Simulation summary

compound	symmetry	system	functional	remark	calculated bandgap energy [eV]	expt.
Hf3Zr2TiN6	Cm	-0.5% uniaxial strain along [100]	DFT-PBE	-	0.00	-
O5TaV	Cmcm, orthorhombic	at 4 GPa	DFT-PBEsol	-	1.28	-
C3Ge2Si3Sn2	P3m1, trigonal	+1% biaxial strain in the (0001) plane	DFT (LDA)	-	0.00	-
sinoite (disilicon dinitride oxide)	-	+3% biaxial strain in the (100) plane	GW (G₀W₀@PBE)	-	6.66	-
silver niobate	Cmcm, orthorhombic	-	HSE06@PBE	-	2.90	AgNbO3 (phase not stated): band gap 2.8 eV (approximate)
scheelite lanthanum niobate	-	-	HSE06@PBE	-	6.18	LaNbO4 (monoclinic fergusonite, C2/c): band gap 4.35 eV (powder, UV-vis diffuse reflectance)
IrO4Ti	I-4m2, tetragonal	+2% uniaxial strain along [110]	DFT-PBE	-	0.00	-
silicon	C2/m, monoclinic	+3.6% uniaxial strain along [100]	GW (G₀W₀@PBE)	-	0.80	unstrained Si (Fd-3m): band gap 1.11 eV (300 K)
orthorhombic perovskite sodium tantalate	Pnma, orthorhombic	+2% uniaxial strain along [001], other dimensions held	HSE06@PBE	-	4.28	unstrained NaTaO3 (orthorhombic, Pnma): band gap 4.1 eV (direct)
Sb2SeTe2	-	sheet, +1.5% biaxial strain in its plane	DFT-HSE06	-	1.05	-
Mg3Cu3As4	P-43m	-	DFT-PBE	-	0.00	-
ilmenite-type calcium stannate	-	+1% uniaxial strain along [0001]	rev-vdW-DF2	-	2.84	unstrained CaSnO3 (R-3): band gap 4.4 eV (powder, optical absorption)
Al3As4In5P4	Cm, monoclinic	-	RPBE	-	0.83	-
α-cesium lead iodide	Pm-3m, cubic	at 4 GPa	HSE06@PBE	-	1.08	-
Al7Zr10	P-31m, trigonal	-	DFT-PBEsol	-	0.00	-
FeI3O9	P63	+0.8% uniaxial strain along [0001]	DFT-PBE	not the ground state; doubtful	0.87	unstrained FeI3O9 (P63): optical gap 2.1 eV (taken as an indirect gap, at an unstated temperature, by optical absorption)